First-principles data

Compound & Symmetry & Functional & Result & experiment \\
\hline
CsMn2CuAs2 & P4/nmm & r2SCAN+rVV10 & largest atomic moment 3.97 μB; magnetisation 0.00 T; lead of parallel spins over the best other order -376 meV per magnetic atom & - \\
Bi$_{2}$O$_{3}$ (bismuth(III) oxide) & Iba2, orthorhombic & r2SCAN+rVV10 & volume 17.0 Å³/atom & Bi2O3 (P-421c): volume 16.91 Å³/atom (diffraction) \\
MgAl$_{2}$O$_{3}$(OH)$_{2}$ & C2/m, monoclinic & r2SCAN+D3 & formation energy -2.56 eV/atom & - \\
CaYMoO$_{4}$ & Imma, orthorhombic & r2SCAN+U & magnetic moment 0.00 μB/atom & - \\